Calculated properties

compound; space group; case; experiment; method; remark; calculated minimum vertical band gap [eV]
hexagonal LaTeF; P-6m2; -; -; r2SCAN; -; 1.060
Ga2Se3; Cc; on the lattice of Ga2S3; unstrained Ga2Se3 (β, Cc): band gap = 1.98 eV (300 K, electrical); HSE12; -; 2.434
trigonal Rb2La2SSe3; P3m1; -; -; GW (G0W0 from r2SCAN); -; 3.971
monoclinic Sb2AsS2; C2/m; -; -; HSE12s+SOC; -; 0.702
chalcopyrite CuBS2; -; +2.25% equibiaxial strain in (100), other strain components zero; unstrained CuBS2 (I-42d): band gap = 3.61 eV (powder, UV-Vis diffuse reflectance); HSE06; -; 2.941
Pb3S2Te; P-3m1; -; -; HSE06; -; 1.009
Sc4La3BiO12; P1; +2% biaxial strain in the (001) plane; -; mBEEF; -; 3.862
AlGaV2O8; Cm; -; -; vdW-DF-cx+U; -; 2.642
hexagonal GaBNAs; P-6m2; at p = 2 GPa; -; PBE0; doubtful; 1.042
monoclinic NaGeH; P2_1/m; -; -; HSE06; -; 0.677
tetragonal AgScGeS4; I-4; at the lattice parameters of AgAlGeS4; -; HSE06; -; 2.809
K3SeH; Pm-3m; -; -; r2SCAN; -; 3.527
orthorhombic AlInSbBi; Pmm2; -; -; HSE06; -; 0.186
trigonal ordered In0.75Al0.25As; P3m1; at the lattice parameters of In3AlP4; -; HISS+SOC; -; 1.806
orthorhombic SnCl3Br; Pmn2_1; -; -; revM11; -; 9.662
LN-type zinc metastannate; -; under uniaxial strain of +4.5% in the [1-100] direction, other dimensions fixed; unstrained ZnSnO3 (R3c): band gap = 3.4 eV; GLLB-SC; -; 2.767
HgS; Pmmn; on the lattice of HgSe; unstrained HgS (hexagonal, P3121): band gap = 2.0 eV (300 K); PBEsol0; -; 1.425
orthorhombic BaAl2Te2Se2; Pnc2; -; -; r2SCAN+D4; -; 2.732
tetragonal CsRbCaCl4; I4mm; +2.4% equibiaxial strain in (001), other strain components zero; -; LDA; -; 4.961
orthorhombic ordered Ge0.25Si0.75; Pmma; under uniaxial strain of +2% in the [100] direction; -; CAM-B3LYP; -; 3.580
rhombohedral CsInBr2; R-3m; -; -; DD-RSH-CAM; -; 4.732
cubic barium aluminum niobate; Fm-3m; under uniaxial strain of +3% in the [111] direction; -; r2SCAN; -; 3.350
tetragonal La2GeMoO8; I-4; +1.6% biaxial strain parallel to (001); -; HSE06; -; 4.050
triclinic Al2Ge4O11; P-1; -; -; rVV10; -; 1.837